DFT results

Compound  Symmetry  System  Functional  Remark  Result  measured
HfGeSe$_{3}$  R$\bar{3}$  -  r2SCAN+rVV10  -  magnetic moment per atom 0.00 Bohr magnetons per atom  -
NbTiZrN$_{4}$  P2/m  -  r2SCAN  -  density 5.73 g cm⁻³; formation energy ΔE$_{cp}$ relative to the most competing phases 141 meV per atom; cohesive energy E$_{c}$ 6.58 eV atom⁻¹; density of states at the Fermi energy 0.22 per eV per atom  -
La$_{5}$K$_{7}$H$_{2}$O$_{10}$(001) surface  C2/m  -  r2SCAN  may be polar  surface energy σ 0.57 J m-2  -
Ga$_{3}$ZnHgAs$_{3}$Se$_{2}$  Cc  -  r2SCAN  -  formation enthalpy -0.48 eV atom⁻¹  -
Zr$_{4}$HfN$_{6}$(001) surface  Cmcm  -  r2SCAN  -  non-dissociative CH$_{4}$ adsorption energy with the r2SCAN functional -0.23 eV  -
Be$_{3}$S$_{2}$H$_{2}$Se$_{2}$  Fdd2  -  r2SCAN+rVV10  -  formation enthalpy -0.72 eV atom⁻¹  -
HfCr$_{2}$O$_{8}$(011) surface  P$\bar{1}$  -  r2SCAN+rVV10  about 0.4 eV more on a face of like energy; the crystal distorts in a learned potential  ionisation energy I at the semilocal level 8.40 eV; CBM depth below vacuum (semi-local functional) 6.16 eV  -
Nb$_{2}$SrSe$_{4}$  P2$_{1}$2$_{1}$2$_{1}$  -  HSE06  -  theoretical smallest direct band-gap energy E$_{g}$,dir 1.23 eV; theoretical E$_{g}$ (with SOC) 1.08 eV  -
Re$_{2}$W$_{7}$B$_{4}$C$_{7}$  P$\bar{6}$m2  -  r2SCAN  -  elastic shear modulus 300 GPa; tensile modulus 715 GPa  -
Ca2GdTaO6  P21/c  -  r2SCAN, with PBEsol's ε∞  -  static k value 43.7  Ca(Gd0.5Ta0.5)O3 (alloy, perovskite, P21/c): static permittivity = 27 (ceramic, microwave frequency)
Dy$_{15}$AsO$_{24}$  R3  -  r2SCAN  -  formation enthalpy -3.71 eV atom⁻¹  -
Cu$_{3}$YI$_{6}$  P$\bar{3}$1c  -  an estimate of Ce³⁺'s light (r2SCAN+U ΔSCF and a learned potential's force constants)  -  predicted Stokes shift ΔS of the Ce³⁺ activator 0.06 eV; predicted full width at half maximum of each of the two Ce³⁺ emission sub-bands at 300 K 90 meV  -
CaCu5-type SrCu5  P6/mmm  -  r2SCAN  -  magnetic moment per atom 0.00 Bohr magnetons per atom  -
Zr$_{2}$In$_{2}$AgRbF$_{16}$  P$\bar{1}$  -  HSE06  -  formation enthalpy -3.12 eV atom⁻¹  -
PtCa$_{8}$Ge$_{15}$O$_{40}$  P2  gap: own, wavelength: 589, thickness: 500  r2SCAN with independent particles and r2SCANh's gap  -  abs. coeff. (589 nm) 0.00 per μm; maximum theoretical power conversion efficiency (PCE) of a solar absorber layer 500 nm thick 0.0 %; independent-particle electronic dielectric constant 3.59; constringence 43.3  -
BeZnP4  P21/c  -  QSGW with the vertex  -  bandgap E$_{g}$ (QSGW + vertex) 2.09 eV; lowest direct QP bandgap (QSGW incl. vertex correction) 2.16 eV  -
ScAlB2O6  C2/c  -  HSE06  -  theoretical band gap E$_{g}$ 6.44 eV  -
SnV16S24  P-31m  -  r2SCAN  -  density 4.12 g cm⁻³; formation energy ΔE$_{cp}$ relative to the most competing phases 77 meV per atom; cohesive energy E$_{c}$ 4.78 eV atom⁻¹; density of states at the Fermi energy 0.20 per eV per atom  -
Be$_{2}$ZnMgSe$_{4}$  I$\bar{4}$  -  r2SCAN+rVV10  -  bulk modulus B$_{0}$ 69 GPa  -
Cu$_{2}$Fe$_{7}$(001) surface  Fmmm  -  r2SCAN  -  surface energy σ 1.75 J m-2  -
Mn2FeRh3PdIn  Pmn21  (010) surface  r2SCAN  -  vacuum work function 4.51 eV  -
calcite-type indium borate  -  -  DD-r2SCANH with spin-orbit coupling  -  theoretical band gap E$_{g}$ 6.28 eV  band gap = 5.4 eV (powder)
Gd$_{3}$O(CO$_{3}$)$_{3}$(OH)  R3  -  HSE06  -  theoretical band gap E$_{g}$ 6.59 eV  -
Re$_{3}$Nb$_{5}$(211) surface  Im$\bar{3}$m  -  r2SCAN  -  surface energy σ 3.16 J m-2  -
Al$_{6}$Cd$_{2}$Te$_{11}$  C2  -  r2SCAN+rVV10  -  magnetic moment per atom 0.00 Bohr magnetons per atom  -
GaCo$_{3}$Lu$_{2}$(10$\bar{1}$2) surface  P6$_{3}$/mmc  -  r2SCAN  -  surface energy σ 1.65 J m-2  -
TcSn$_{7}$Ag$_{15}$BSe$_{8}$S$_{16}$  P1  -  r2SCAN+rVV10  -  density 5.29 g cm⁻³; formation energy ΔE$_{cp}$ relative to the most competing phases 104 meV per atom; cohesive energy E$_{c}$ 3.49 eV atom⁻¹  -
CoYGeO$_{5}$  Pbam  -  HSE06  -  K$_{HSE06}$ 204 GPa; G$_{HSE06}$ 105 GPa; HSE06 Young's modulus 268 GPa  -
Zn$_{2}$Mg$_{5}$O$_{7}$  R$\bar{3}$m  -  HSE06 with spin-orbit coupling where it matters, over all directions  -  effective mass of electrons 0.48 mₑ  -
alpha'-Sr2SiO4  Pnma  -  HSE06  -  theoretical band gap E$_{g}$ 6.24 eV  -
C15 Laves phase Pd$_{2}$Ba  -  -  r2SCAN  -  mean atomic volume 21.4 Å³ per atom  -
Ca2ErTaO6  Pc  -  r2SCAN  4f moments left out  magnetic moment per atom 0.00 Bohr magnetons per atom  -